Calculated properties

When rhombohedral ordered Sc$_{0.6}$Ga$_{0.4}$N (#166) is calculated with r2SCAN (remark: without LO-TO splitting), the top zone-centre optical mode is 689 1/cm.
We ran rVV10 on hexagonal GaTe (+2.4% uniaxial strain along [1-100]) (remark: without LO-TO splitting) and found that its top zone-centre optical mode is 262 1/cm. Experimentally, GaTe (P63/mmc) has a highest zone-centre phonon of 287.3 cm⁻¹ (film, 9 nm, Raman).
When tetragonal BaRuRhP$_{2}$ (#119) is calculated with r2SCAN (remark: without LO-TO splitting), the top zone-centre optical mode is 404 1/cm.
We ran r2SCAN on CdAl4As4Se (R3m) (remark: without LO-TO splitting) and found that its top zone-centre optical mode is 392 1/cm.